We ran r2SCAN+D4 on SbTeSe [C2/m] and found that its heat of formation is -0.2 eV per atom.
We ran DFT-r2SCAN on La3Pt8Au [R3m] and found that its K$_0$ is 153 GPa.
When the trigonal La$_3$HgO$_2$(01$\bar{1}$2) surface [P$\bar{3}$m1] is calculated with DFT-r2SCAN, the work function φ is 2.3 eV.
When GdThTe6 [Amm2] is calculated with r2SCAN+rVV10, the shear modulus of elasticity is 24 GPa and the Young's modulus is 61 GPa.
We ran DFT-HSE06 on monoclinic MgSb$_2$Se$_4$ [C2/m] and found that its calculated minimum direct energy gap is 1.65 eV.
Experimentally, ThS (Fm-3m) has a bulk modulus of 145 GPa (high-pressure X-ray diffraction). We ran DFT-r2SCAN on cubic thorium monosulfide [Fm$\bar{3}$m] and found that its K$_0$ is 124 GPa.
We ran revTPSS on orthorhombic Ni$_9$GaB$_8$ [Cmcm] and found that its heat of formation is -0.3 eV per atom.
We ran DFT-r2SCAN on CuPt-ordered In$_{0.5}$Ga$_{0.5}$P and found that its shallow-donor binding energy in the hydrogenic effective-mass approximation is 10.4 meV, its effective donor Bohr radius a$_D$ is 55.7 Å and its static relative permittivity ε$_r$ screening a point charge is 12.3.
When Ga substituting for Ti (Ga$_\text{Ti}$) in orthorhombic TiSnO$_4$ [Cmmm] is calculated with the study of a defect (r2SCAN, against HSE06's band edges, with one trapped carrier's self-interaction removed), the formation energy of the defect with the Fermi level at mid-gap, under growth conditions that favour it is 0.75 eV.
We ran DFT-r2SCAN on the tetragonal NbAu(001) surface [P4/nmm] and found that its surface energy per unit area is 1.6 J/m^2.
When Th2Cu [I4/mcm] is calculated with DFT-PBEsol, the shear modulus of elasticity is 34 GPa and the Young's modulus is 90 GPa.
When tetragonal SmBi$_2$O$_4$Br [P4/mmm] is calculated with DFT-HSE06 (remark: 4f levels left out), the calculated band gap is 2.1 eV.
When orthorhombic SrCoGa$_4$ [Pmma] (compare: mixture) is calculated with DFT-PBEsol, the PBEsol band gap is 0.00 eV.
We ran r2SCAN, against HSE06's band edges on Ge substituting for Te (Ge$_\text{Te}$) in tetragonal Al$_2$SiTe [I$\bar{4}$2d] and found that its acceptor level position above E$_v$ is 0.38 eV and its deepest defect energy level (above the VBM or below the CBM, whichever is closer) is 0.42 eV.
When orthorhombic TbAuGa$_2$ [Cmcm] (pH: 7) is calculated with a Pourbaix diagram (r2SCAN, with tabulated energies of ions and oxides), the Gibbs free energy relative to the stable Pourbaix phases at 0 V and pH 7 is 1.51 eV per atom, the proportion of atoms other than O and H forming aqueous or gaseous species at 0 V and pH 7 is 25 % and the PBR based on oxygen-containing solid products (pH 7, 0 V) is 0.7.
When orthorhombic MgZnGa [Pnma] is calculated with DFT-r2SCAN, the volume per atom is 17 A^3/atom.
We ran DFT-r2SCAN on orthorhombic PrGa$_4$ [Imma] and found that its volume per atom is 20 A^3/atom.
When rhombohedral BiSc$_7$In$_{24}$S$_{48}$ [R3] is calculated with DFT-HSE06, the volume per atom is 22 A^3/atom.
In experiments on LiGaSe2 (Pna21), the density is 4.24 g/cm³ (single crystal, calculated from X-ray cell). We ran DFT-r2SCAN on beta-NaFeO2-type lithium gallium selenide and found that its mass density is 4.15 g/cm³, its E$_{hull}$ (compound itself excluded from the hull) is -81 meV per atom and its cohesion energy is 3.42 eV per atom.
When orthorhombic Ni$_2$BiS [Fmm2] is calculated with r2SCAN+rVV10, the K$_0$ is 80 GPa.
We ran DFT-r2SCAN on AgPN2 [I-42d] and found that its mass density is 6.28 g/cm³, its E$_{hull}$ (compound itself excluded from the hull) is 114 meV per atom and its cohesion energy is 4.13 eV per atom.
When ZrW2O8 [P-3m1] is calculated with G0W0@r2SCAN (with r2SCAN's spin-orbit coupling added), the calculated min. direct gap (G0W0, incl. SOC) is 5.67 eV and the calculated minimum direct gap minus fundamental gap from G0W0 with spin-orbit coupling is 0.00 eV.
We ran DFT-r2SCAN on monoclinic Ag$_3$CdIn [P2$_1$/m] and found that its mass density is 9.68 g/cm³, its E$_{hull}$ (compound itself excluded from the hull) is 8 meV per atom, its cohesion energy is 2.47 eV per atom and its total DOS at the Fermi energy is 0.27 per eV per atom.
We ran RPBE on the monoclinic Ni$_3$IrSi$_4$(012) surface [P2$_1$/m] (no spin) and found that its work function φ is 4.6 eV.